According to HSE06, GeHg₂S₂Si in Pc, no. 7 has a calculated band gap of 0.00 eV.
At the rev-vdW-DF2 level, AuPd₈Sn₂ in Immm, no. 71 shows a calculated band gap of 0.00 eV.
At the BLYP level, La₄Mg₅Y (110) in P4/mmm, no. 123 (11.0 Å thick) shows a calculated band gap of 0.00 eV.
At the HISS level, Ni₁₃V₂ (100) in P-1, no. 2 (8.5 Å thick) shows a calculated band gap of 0.00 eV.
In the lab, CeSi2 (I41/amd) shows a band gap of 0 eV (a metal, no gap). At the optB86b-vdW level, CeSi2 in I41/amd shows a calculated band gap of 0.00 eV.
At the N12 level, CdHg₄S₂Se₄Zn in Cm, no. 8 shows a calculated band gap of 0.00 eV.
According to HISS, the (010) surface of NbPtSi in Pnma (9.5 Å film) has a calculated band gap of 0.00 eV.
Experimentally, bulk WO2Cl2 (Cc) has a band gap of 2.8 eV (UV-vis diffuse reflectance). According to HSE12s, a two-dimensional crystal of tungsten dioxydichloride (WO₂Cl₂) in Cc, no. 9 (layer count 3) has a calculated band gap of 3.29 eV.
According to r²SCAN, a thin film exposing the (10-11) face of MgPSn (thickness t ≈ 8 Å (ordered-cell indices), Pb substitution at the outermost Sn sites) has a calculated band gap of 0.00 eV.
According to HSE06, Ga₄Mn₃ (10-11) in R-3m, no. 166 (7.1 Å thick) has a calculated band gap of 0.00 eV.
According to r²SCAN, ScIn3AlN5 in Imm2 has a calculated band gap of 0.87 eV.
According to HSE03, CGe₉ (010) in Cm, no. 8 (5.8 Å thick) has a calculated band gap of 0.00 eV.